Simulation summary

At the PET-OMat-S (machine-learned potential) level, PbSi5 [C2/m, #12] (remark: without LO-TO splitting) shows an ω_max(Γ) of 483 cm⁻¹.
At the PET-OMat-S (machine-learned potential) level, wurtzite GaAs (remark: without LO-TO splitting) shows an ω_max(Γ) of 252 cm⁻¹. When GaAs (P63mc) is measured, the highest zone-centre phonon is 267 cm⁻¹ (nanostructure, Raman scattering at room temperature).